First-principles data

RuWNbC3 (Amm2) by PET-MAD-S 1.6 (machine-learned potential) => lowest optical phonon at the zone centre (negative if imaginary) 129.8 cm⁻¹
Al3BN2P2 (Cm), at the lattice parameters of Al3BN2As2 by HSE03 => computed band gap 1.0 eV
TiSe2 (P6_3mc), (0001) in-plane biaxial strain of -0.8% by PBEsol+DMFT => largest lasting moment of a d shell in the paramagnet 0.046 μB, largest instantaneous moment of a d shell 1.473 μB, mass enhancement of the quasiparticles 1.107
V2YLaO8 (I-4), (100) in-plane biaxial strain of -1% by optB88-vdW => computed band gap 2.8 eV
Ga7P5As2 (R3m) by LDA => hole mass (harmonic mean over directions) 0.197 m_e
Na2In4I3Cl3 (C2) by PET-OMat-S (machine-learned potential) => energy of formation -1.1 eV/atom
LuTa2Ru3 (P4/mmm) by PET-OMAD-S (machine-learned potential) => elastic constant C44 65.64 GPa, Poisson's ratio (Hill average) 0.311, longitudinal speed of sound in a polycrystal 4.471 km/s, transverse speed of sound in a polycrystal 2.343 km/s, elastic Debye temperature 306.8 K
cristobalite-type GeO2 (P4_12_12), (110) in-plane biaxial strain of +3% by PBEsol => lowest optical phonon at the zone centre (negative if imaginary) 65.91 cm⁻¹, mean electronic relative permittivity 2.917, long-wavelength refractive index (mean over directions) 1.708; vs measured: unstrained GeO2 (P42/mnm): electronic permittivity = 4.4 (along c); unstrained GeO2 (amorphous): refractive index = 1.607 (at 589 nm)
ZnSrAsI (R-3m) by mTASK => mean electron mass 0.16 m_e
CoFeEuP2 (I-4m2) by PBEsol => volume 15 Å³/atom
zincblende AlAs (F-43m), (110) in-plane biaxial strain of -0.75% by GW (G0W0 from HSE06) => computed band gap 2.3 eV; vs measured: unstrained AlAs (F-43m): band gap = 2.16 eV
Fe2PrSiGe (Cmcm) by PET-OMat-S (machine-learned potential) => energy of formation -0.5 eV/atom
Ta2Si (I4/mcm), +2.4% [100] uniaxial strain, lateral dimensions fixed by HSE06 => lowest optical phonon at the zone centre (negative if imaginary) 110.5 cm⁻¹
Al2CdSeTe3 (P1), uniaxial strain ∥ [010]: +1.5% by r2SCAN => volume 32 Å³/atom
WYN3 (Ama2) by PBEsol (remark: without LO-TO splitting) => top optical phonon 937 cm-1
CoZnSi (P21/m) by r2SCAN => bulk modulus 130 GPa
SnS2 (R-3m), +4.5% [1-100] uniaxial strain, lateral dimensions fixed by PBEsol0 => computed band gap 2.6 eV; vs measured: unstrained SnS2 (2H, P-3m1): band gap = 2.2 eV (indirect)
Al2MgSe4 (I-4) by Hartree-Fock (remark: without LO-TO splitting) => top optical phonon 385 cm-1
Zn2CdMgS4 (Cm), (001) in-plane biaxial strain of +2.4% by HSE06 => computed band gap 3.0 eV
Sc2Sr2O5 (C2/m) by HSE06 => computed smallest direct gap 5.255 eV
BiAlO3 (Amm2) by AFQMC => cohesive energy 5.190 eV/atom
SnLi2GeBr6 (R3) by PBEsol => lowest optical phonon at the zone centre (negative if imaginary) 46.97 cm⁻¹, mean electronic relative permittivity 5.106, long-wavelength refractive index (mean over directions) 2.260
Rh3AsP (I212121), +2.4% biaxial strain in the (100) plane, other dimensions held by PBEsol (remark: without LO-TO splitting) => top optical phonon 376 cm-1
Ba2MnCo3Sb4 (C222) by SCAN+rVV10 (remark: doubtful: it includes the strain energy of another functional's geometry) => energy of mixing from BaCo2Sb2 and BaMn2Sb2 in the I4/mmm structure 13.62 meV/atom
Zn5Pb (R32) by HSE06 (remark: without LO-TO splitting) => top optical phonon 169 cm-1
monoclinic WO3 (P2_1/c), uniaxial strain ∥ [010]: +3% by HSE06 (remark: doubtful: the cells may differ in a second way, such as a distortion that only some of them made, so their differences needn't come from the stated change; without LO-TO splitting) => top optical phonon 1112 cm-1
MgRb4P2 (R-3m) by HSEsol => volume 40 Å³/atom
AlNaS2 (P-3m1) by WC => volume 18 Å³/atom
GaAg2Ca3 (P4/mmm) by r2SCAN => bulk modulus 41 GPa
SbSe (P-3m1) by PET-OMat-S+D3(BJ) (machine-learned potential) => volume 27 Å³/atom
Mg3CaSe4 (Cm) by r2SCAN (remark: without LO-TO splitting) => top optical phonon 303 cm-1
RbCs3Te4 (Pm) by PET-OMAD-S (machine-learned potential) => transverse speed of sound in a polycrystal 1.318 km/s, elastic Debye temperature 125.7 K